In the lab, Ga0.75Al0.25N (alloy, P63mc) shows a band gap of 3.95 eV (film, 106 nm, 300 K, spectroscopic ellipsometry). Calculations on ordered Ga<sub>0.75</sub>Al<sub>0.25</sub>N (space group P3m1, #156) (uniaxially strained by -1.6% along [0001]) with GW (G0W0@PBEsol) yield a calculated minimum direct band gap of 3.708 eV.
With HSE, we obtain for AlTaO4 (space group Pbcn) (+1% biaxial strain in the (001) plane) a calculated minimum direct band gap of 4.948 eV.